First-principles data

trigonal Ag6 Ba1 In1 Sr1 [P3m1] / r2SCAN+SOC / formation energy from the elements -0.22 eV atom⁻¹
orthorhombic Cu3 Mg1 O4 [Cmmm] / PBEsol (remark: doubtful: the cell's symmetry or starting geometry may have kept it from a lower structure) / formation energy from the elements -1.02 eV atom⁻¹
rhombohedral C2 N5 Ti7 [R-3m] / rSCAN (remark: doubtful: it includes the strain energy of another functional's geometry) / formation energy from the elements -1.73 eV atom⁻¹
Y2Pt2Ga [P4/mbm] / PET-OMAD-S (machine-learned potential) / formation energy from the elements -1.04 eV atom⁻¹
tetragonal Cr4 Fe1 Nb5 [P4/mmm] / PBEsol / formation energy from the elements 0.02 eV atom⁻¹
rhombohedral In4 Pd1 Pt2 [R-3m] / PET-OMAD-S (machine-learned potential) / formation energy from the elements -0.41 eV atom⁻¹
orthorhombic O2 Sn1 Sr1 [Pmmn] / HSE06 / formation energy from the elements -2.01 eV atom⁻¹
KNbO3 [R-3] / SevenNet-0 (machine-learned potential) / formation energy from the elements -2.46 eV atom⁻¹; vs experiment: KNbO3 (orthorhombic perovskite, Amm2): formation enthalpy = -1336 kJ/mol (powder, 298 K, oxide melt solution calorimetry with thermochemical cycle)
monoclinic Sb4 Se1 Te3 Ti4 [C2] / PBEsol / formation energy from the elements -0.60 eV atom⁻¹
Ta3W2Mo2 [P-1] / vdW-DF3-opt1 (remark: doubtful: it includes the strain energy of another functional's geometry) / formation energy from the elements -0.09 eV atom⁻¹
orthorhombic Ag4 Cu1 Li1 [Amm2] / r2SCAN / formation energy from the elements 0.01 eV atom⁻¹
Zn2CdHgSe4 [I-42m] / r2SCAN / formation energy from the elements -0.66 eV atom⁻¹
VNiPtSi3 [I212121] / PBEsol / formation energy from the elements -0.41 eV atom⁻¹
tetragonal Ir1 Ni4 Sc5 [P4/mmm] / r2SCAN+rVV10 / formation energy from the elements -0.61 eV atom⁻¹
monoclinic Al1 As1 B2 P2 [C2] / HSE06 / formation energy from the elements -0.27 eV atom⁻¹
tetragonal Mg1 Ti1 Zn1 [P4/nmm] / MS-B86bl (remark: doubtful: it includes the strain energy of another functional's geometry) / formation energy from the elements -0.11 eV atom⁻¹
monoclinic Cu2 Mg1 O14 P4 Zn1 [C2] / BEEF-vdW (remark: doubtful: it includes the strain energy of another functional's geometry) / formation energy from the elements -1.94 eV atom⁻¹
monoclinic C1 N3 Zr6 [C2] / LDA (remark: doubtful: it includes the strain energy of another functional's geometry) / formation energy from the elements -1.69 eV atom⁻¹
Mg2Pd5PtB [I4mm] / r2SCAN / formation energy from the elements -0.63 eV atom⁻¹
CaZnGe [P-6m2] / PBEsol / formation energy from the elements -0.54 eV atom⁻¹
monoclinic F1 In1 Se1 [C2/m], two-dimensional crystal, 1L / BEEF-vdW (remark: doubtful: it includes the strain energy of another functional's geometry) / formation energy from the elements -1.37 eV atom⁻¹
hexagonal Al3 Ge2 La3 Ni1 [P-62m] / PET-OMat-S (machine-learned potential) / formation energy from the elements -0.68 eV atom⁻¹
Ca2LaAg2Ge2 [R-3m] / PBEsol / formation energy from the elements -0.52 eV atom⁻¹
monoclinic La3 Ni4 O10 Y1 [Pm] / r2SCAN / formation energy from the elements -2.54 eV atom⁻¹
Ag3Au3Cu [Imm2] / PBEsol / formation energy from the elements -0.02 eV atom⁻¹
Hf2Ni3CuAl2 [P3m1] / r2SCAN / formation energy from the elements -0.59 eV atom⁻¹
Sr3Au2Sn2Pb2 [Cm] / SOGGA / formation energy from the elements -0.57 eV atom⁻¹
SnSO [P213] / r2SCAN / formation energy from the elements -0.93 eV atom⁻¹
hexagonal In3 Ir2 Mg3 Rh1 [P-62m] / PBEsol / formation energy from the elements -0.29 eV atom⁻¹
Au2Ag4In3Sn [Amm2] / vdW-DF3-opt2 (remark: doubtful: it includes the strain energy of another functional's geometry) / formation energy from the elements -0.02 eV atom⁻¹
Fe2Al [I4/mmm] / r2SCAN / formation energy from the elements -0.20 eV atom⁻¹
rhombohedral C7 Ta6 Ti1 [R-3m] / MACE-MPA-0 (machine-learned potential) / formation energy from the elements -0.69 eV atom⁻¹